Simulation summary

Measurements on unstrained Ag (Fm-3m) find a volume of 16.87 Å³/atom (diffraction).
Task: estimate the SCC-DFTB (tight binding) result for rhombohedral elemental silver (Ag) in R-3m (+1.5% uniaxial strain along [1-100]).
Answer: volume 19.3 Å³ per atom

Task: estimate the PET-MAD-S 1.6 (machine-learned potential) result for monoclinic WTa in P2/m (+0.5% uniaxial strain along [100]).
Answer: volume 16.9 Å³ per atom

When unstrained NiSi (Pnma) is measured, the band gap is 0 eV (a metal, no gap).
Q: What does optB88-vdW give for B31 nickel monosilicide (+4.5% shear strain between [010] and [100])?
A: The calculated band gap is 0.00 eV.

Q: What does PET-OMat-S (machine-learned potential) give for NbTi3Si4 in Pmmm (remark: without LO-TO splitting)?
A: The highest zone-center phonon is 380 cm⁻¹.